DFT-r2SCAN run on AgInSe2 (space group P3m1), Cl substituting for Se (next to 3 Ag and 1 In), 1 in 18 finished: a-axis lattice constant = 4.332 Å, lattice parameter c = 7.045 Å, doped-site bond distance d_avg, averaged over the 4 nearest neighbours = 2.768 Å, per-atom volume change ΔV/V0 = 0.843 %
DFT-PBEsol run on Pd4AuCu, (110) film, about 12 Å thick finished: a-axis lattice constant = 3.905 Å, b-axis lattice constant = 11.35 Å, nearest-neighbor distance averaged over all atoms = 2.654 Å, separation of the outermost nuclei along the surface normal = 9.951 Å
DFT-r2SCAN run on K4Cu2AsSb (space group Amm2), Te substituting for As, 1 in 4 finished: a-axis lattice constant = 6.199 Å, b-axis lattice constant = 10.32 Å, lattice parameter c = 7.702 Å, doped-site bond distance d_avg, averaged over the 2 nearest neighbours = 2.597 Å, per-atom volume change ΔV/V0 = 1.991 %
DFT-r2SCAN run on Mo3Ru (space group Pm-3n, cubic), Ag-for-Ru substitution, 1 in 8 finished: a-axis lattice constant = 4.966 Å, doped-site bond distance d_avg, averaged over the 12 nearest neighbours = 2.816 Å, per-atom volume change ΔV/V0 = 0.489 %
DFT-r2SCAN run on VAgGa (space group P4/nmm, tetragonal) finished: a-axis lattice constant = 3.116 Å, lattice parameter c = 9.358 Å
DFT-r2SCAN run on Cu2CdSnS2Se2 (space group Fmm2, orthorhombic), P-for-Se substitution, 1 in 8 finished: a-axis lattice constant = 7.995 Å, b-axis lattice constant = 8.067 Å, lattice parameter c = 11.22 Å, doped-site bond distance d_avg, averaged over the 4 nearest neighbours = 2.358 Å, per-atom volume change ΔV/V0 = -0.855 %
DFT-PBEsol run on MnCo5 (space group P4/mmm, tetragonal) (remark: doubtful) finished: a-axis lattice constant = 2.436 Å, lattice parameter c = 10.38 Å, crystallographic density Dx = 9.429 g/cm3, nearest-neighbor distance averaged over all atoms = 2.431 Å, minimum interatomic distance = 2.426 Å
DFT-r2SCAN run on L21 TiMn2Al (remark: doubtful) finished: a-axis lattice constant = 5.988 Å, crystallographic density Dx = 5.715 g/cm3, nearest-neighbor distance averaged over all atoms = 2.593 Å, minimum interatomic distance = 2.593 Å
DFT-HSE06 run on Ag2GeSTe2 (space group Cmc21, orthorhombic) finished: a-axis lattice constant = 13.30 Å, b-axis lattice constant = 7.448 Å, lattice parameter c = 6.826 Å, crystallographic density Dx = 5.654 g/cm3, nearest-neighbor distance averaged over all atoms = 2.478 Å, minimum interatomic distance = 2.312 Å
DFT-HSE06 run on RbGeFBr2 (space group P21/m, monoclinic), In-for-Ge substitution, 1 in 6 finished: a-axis lattice constant = 5.752 Å, b-axis lattice constant = 8.161 Å, lattice parameter c = 8.189 Å, mean separation between the doped site and its nearest neighbour (NN) = 2.026 Å, per-atom volume change ΔV/V0 = 0.336 %
DFT-PBEsol run on Er2O2Se (space group P-3m1, trigonal) finished: a-axis lattice constant = 3.742 Å, lattice parameter c = 6.813 Å, crystallographic density Dx = 8.954 g/cm3, nearest-neighbor distance averaged over all atoms = 2.372 Å, minimum interatomic distance = 2.229 Å [measured: a = 3.792 Å (single crystal, 100 K, single-crystal X-ray diffraction)]
DFT-r2SCAN run on CdHg5Te6 (space group P3m1, trigonal) finished: a-axis lattice constant = 4.649 Å, lattice parameter c = 22.76 Å
DFT-r2SCAN run on TiFeP (space group P-62m, hexagonal), Se-for-P substitution (next to 3 Fe and 6 Ti), 1 in 9 finished: a-axis lattice constant = 5.950 Å, lattice parameter c = 3.571 Å, doped-site bond distance d_avg, averaged over the 9 nearest neighbours = 2.508 Å, per-atom volume change ΔV/V0 = 1.126 %
DFT-PBEsol run on Ca6AuSb2, thin film exposing the (10-10) face, about 14 Å thick (on the ordered crystal's own axes) finished: a-axis lattice constant = 4.538 Å, b-axis lattice constant = 8.216 Å, nearest-neighbor distance averaged over all atoms = 3.105 Å, separation of the outermost nuclei along the surface normal = 12.37 Å
DFT-PBEsol run on NpNi2 (space group C2/m, monoclinic), La-for-Np substitution, 1 in 12 finished: a-axis lattice constant = 8.472 Å, b-axis lattice constant = 4.892 Å, lattice parameter c = 4.937 Å, doped-site bond distance d_avg, averaged over the 16 nearest neighbours = 2.963 Å, per-atom volume change ΔV/V0 = 1.222 %
DFT-r2SCAN run on Sr2IrPt3Ge4 (space group C222, orthorhombic), La-for-Sr substitution, 1 in 6 finished: a-axis lattice constant = 6.070 Å, b-axis lattice constant = 6.083 Å, lattice parameter c = 10.42 Å, doped-site bond distance d_avg, averaged over the 16 nearest neighbours = 3.330 Å, per-atom volume change ΔV/V0 = -0.087 %